Ba3PbSn2O9 (P-3m1) was studied in MACE-MPA-0 (machine-learned potential), where its G$_{VRH}$ equals 72.36 GPa, its Young's modulus E in the Hill approximation equals 181.8 GPa, its c$_{11}$ equals 218.9 GPa, its c$_{12}$ equals 75.22 GPa, its c$_{13}$ equals 78.77 GPa and its c$_{33}$ equals 214.1 GPa.
Within r2SCAN+D3(BJ), S1 Se1 Zr1 (Cm) is found to have a crystallographic density D$_{x}$ of 4.655 g/cm³, a mean NN distance of 2.586 angstrom, a unit-cell parameter a of 12.82 angstrom, a unit-cell parameter b of 3.626 angstrom, a c-axis lattice parameter of 6.273 angstrom and an angle between the a and c axes of the conventional cell of 98.33 deg.
Within PBEsol, YSc2Si4 (Immm) is found to have a heat of formation of -0.8 eV atom⁻¹.
Within r2SCAN+D3(BJ), C$_{8}$H$_{10}$N$_{2}$O$_{3}$ (Cc) (remark: doubtful: two programs disagree under rVV10) is found to have a unit-cell parameter b of 8.589 angstrom. Experiment gives it a = 14.15, b = 9.285, c = 8.108 Å (single crystal, 223 K, single-crystal X-ray diffraction, on the paper's own axes).
As3 Ga3 In1 N1 (P3m1) was studied in rMGGAC, where its mean density of states in a window of roughly ±0.2 eV centred on E$_{F}$ equals 0.090 states/eV per atom.
Within PET-OMat-S (machine-learned potential), O1 Pb1 (Pm-3m) is found to have an atomic volume of 17 A^3/atom. Measurements on O1 Pb1 (P4/nmm) find a volume of 19.64 Å³/atom (2 K, diffraction).
Ca2 Si1 Zn1 (Fm-3m) was studied in mBEEF, where its mean density of states in a window of roughly ±0.2 eV centred on E$_{F}$ equals 0.190 states/eV per atom and its average band velocity magnitude at E$_{F}$ equals 4.002 10⁵ m/s.
Within HSE06+D3, Cu2TeI6 (R-3) is found to have a bulk modulus B$_{0}$ of 8 GPa.